Lattice constant c: theory against experiment

ErCo12B6 (R-3m). Measurements give 7.431 Å (SrNi12B6 type, 298 K). Calculations give 7.385 Å with PBE.

Bi8Te9 (R-3m). Experiment gives 103 Å. Calculations give 105.6 Å with r2SCAN+D3(BJ) and 102 Å with PBE+D3(BJ).

ErSi2 (I41/amd). In the lab it is 13.616 Å. Calculations give 13.85 Å with PBEsol.

CuZr2Sb3 (P-4m2). Measurements give 8.697 Å (powder X-ray diffraction) and 8.697 Å (diffraction). Calculations give 8.632 Å with r2SCAN and 8.555 Å with PBEsol.